crystal  space group  system  measured  functional  remark  result
PdAuIn  I4mm, #107  -  -  PET-OMAD-S (machine-learned potential)  -  V/N 17.2 Å3/atom
LaAuGa$_2$Al$_4$  P4/mmm, #123  -  -  DFT-LDA  -  electronic DOS in a window of about ±0.2 eV centered on the Fermi energy 0.250 states/eV per atom
Ba$_2$SnTiO$_6$  Fm$\bar{3}$m, #225  -  -  rigid-ion Morse (force field)  -  V/N 13.4 Å3/atom
C$_{22}$H$_{14}$N$_2$  P2$_1$/c, #14  under 1 GPa pressure  C22H14N2 (P21/c) at ambient pressure: volume 9.59 Å³/atom (293 K, diffraction)  BEEF-vdW  -  V/N 9.5 Å3/atom
ZrNi$_2$As$_2$  I4/mmm, #139  -  -  PET-OMat-S (machine-learned potential)  without LO-TO splitting  maximum zone-center phonon frequency (no LO-TO splitting) 277 cm^-1
Yb4Bi2O  I4/mmm  -  -  MACE-MPA-0 (machine-learned potential)  -  Hill-averaged shear modulus G$_H$ 41.17 GPa; VRH-averaged elastic modulus E 101.2 GPa; elastic constant C$_{11}$ 125.3 GPa; elastic constant C$_{12}$ 36.80 GPa; elastic constant C$_{13}$ 33.13 GPa; elastic constant C$_{33}$ 107.1 GPa
Pb$_3$Si$_{13}$  R3m, #160  uniaxially strained by +1.5% along [0001]  -  r²SCAN  -  electronic DOS in a window of about ±0.4 eV centered on the Fermi energy 0.146 states/eV per atom; strain energy 2.305 meV/atom; tension-positive uniaxial stress 2.046 GPa
BaSrCo$_2$O$_6$  P4/mmm, #123  initialized in the P4/mmm phase  -  GGA-PBEsol  -  E$_{form}$ -1.73 eV atom⁻¹
MgVBr$_6$  R$\bar{3}$, #148  -  -  r²SCAN  -  V/N 26.4 Å3/atom
Ca$_2$Au$_4$GaGe$_3$  P$\bar{4}$m2, #115  ε = +1% along [001], all other strain components zero  -  TPSS  -  electronic DOS in a window of about ±0.2 eV centered on the Fermi energy 0.408 states/eV per atom
Mn$_3$Co$_4$Si  I4/mmm, #139  -  -  PET-OMat-S (machine-learned potential)  -  V/N 11.4 Å3/atom
AuZrPO$_5$  C2/c, #15  -  -  DD-RSH-CAM  -  computed minimum direct band gap 5.238 eV
La$_3$Al$_2$In$_4$  C2/m, #12  -  -  r²SCAN  without LO-TO splitting  maximum zone-center phonon frequency (no LO-TO splitting) 268 cm^-1
Cs$_3$MnO$_4$  I$\bar{4}$2m, #121  in the unit cell of Cs$_3$ReO$_4$  -  PBEsol+SOC  -  total magnetic moment per atom 0.25 Bohr magnetons per atom
Ca$_4$Zn$_2$N$_2$BiSb  P4/mmm, #123  P4/mmm chemical order, 0% hetero-pairs  -  r²SCAN  -  volumetric mass density 5.271 g/cc; avg. NN distance r$_{NN}$ 2.461 angstrom
V$_5$Co  Cmmm, #65  -  -  PBEsol+DMFT  -  maximum dynamically screened moment of a d shell in the paramagnetic state 0.235 μ_B; max. instantaneous d moment 1.908 μ_B; ratio of the quasiparticle effective mass to the band mass 1.314
C$_{34}$H$_{24}$Se$_2$  C2/c, #15  -  -  DFT-LDA  doubtful: it includes the strain energy of another functional's geometry  E$_{form}$ 0.06 eV atom⁻¹
Co$_3$NiGa$_2$  P$\bar{3}$m1, #164  -  -  BEEF-vdW  -  V/N 11.7 Å3/atom
Sr$_2$PtAl  R3m, #160  -  -  HSE  -  electronic DOS in a window of about ±0.2 eV centered on the Fermi energy 0.665 states/eV per atom; average band velocity magnitude at E$_F$ 5.311 10⁵ m/s
Al$_3$Ga$_3$S$_6$TeSe$_2$  Cm, #8  -  -  HSE  -  V/N 23.8 Å3/atom
Ca$_2$GaSe$_4$  P2$_1$/c, #14  in the unit cell of Ba$_2$GaSe$_4$  -  GGA-PBEsol  -  computed minimum direct band gap 1.417 eV
Sn$_3$V$_3$C$_4$Ge$_2$  Pmm2, #25  -  -  SevenNet-0 (machine-learned potential)  without LO-TO splitting  maximum zone-center phonon frequency (no LO-TO splitting) 650 cm^-1
Ba$_2$RuNbO$_6$  I4/mmm, #139  -  -  PBEsol+DMFT  -  computed bandgap energy 0.00 eV
W$_3$TiSe$_8$  P$\bar{6}$m2, #187  -  -  DFT-LDA  doubtful: it includes the strain energy of another functional's geometry  E$_{form}$ -0.69 eV atom⁻¹
Ba$_6$SSe$_3$Te$_2$  C2/m, #12  -  -  HSE  -  computed bandgap energy 2.50 eV
Cu2BiBSe4  Ama2  -  -  PET-OMat-S (machine-learned potential)  -  minimum optical phonon frequency ω$_{min}$ at the Γ point (imaginary modes negative) 29.63 cm^-1
thiourea (CH$_4$N$_2$S)  Pnma, #62  under 4.5 GPa pressure  -  DFT-LDA  -  minimum optical phonon frequency ω$_{min}$ at the Γ point (imaginary modes negative) 75.08 cm^-1
RbMg$_4$Sb$_3$  P4/mmm, #123  uniaxially strained by +1% along [001]  -  GGA-PBEsol  -  directionally averaged hole effective mass (harmonic mean) 0.534 mₑ; strain energy 0.283 meV/atom; tension-positive uniaxial stress 0.296 GPa
SrScS$_2$  R$\bar{3}$m, #166  -  -  r²SCAN  -  electronic DOS in a window of about ±0.2 eV centered on the Fermi energy 0.444 states/eV per atom; average band velocity magnitude at E$_F$ 4.986 10⁵ m/s; Hill-averaged shear modulus G$_H$ 50.64 GPa; VRH-averaged elastic modulus E 124.2 GPa; elastic constant C$_{11}$ 134.2 GPa; elastic constant C$_{12}$ 35.77 GPa
MgTl$_2$CdF$_6$  P4/mmm, #123  -  -  GAM  -  Hill-averaged shear modulus G$_H$ 24.80 GPa; VRH-averaged elastic modulus E 65.29 GPa; elastic constant C$_{11}$ 100.3 GPa; elastic constant C$_{12}$ 41.36 GPa; elastic constant C$_{13}$ 39.64 GPa
Mg$_3$SSe$_2$  P3m1, #156  -  -  HSE  -  computed bandgap energy 3.75 eV
Ta$_3$Ni  Pm$\bar{3}$n, #223  -  -  HSE  -  minimum optical phonon frequency ω$_{min}$ at the Γ point (imaginary modes negative) 89.47 cm^-1